First-principles data

cubic CoAl2O4 (No. 227); DFT-PBEsol (remark: not the ground state); largest local spin magnetic moment μ_spin 2.529 Bohr magnetons; vs measured: ordered moment 2.4 μB (spinel, powder, for Co, 1.6 K, zero-field 59Co NMR with measured hyperfine coupling)
monoclinic In5AlN6 (No. 8), at 5 GPa; HSE06@PBE; calculated bandgap 1.2 eV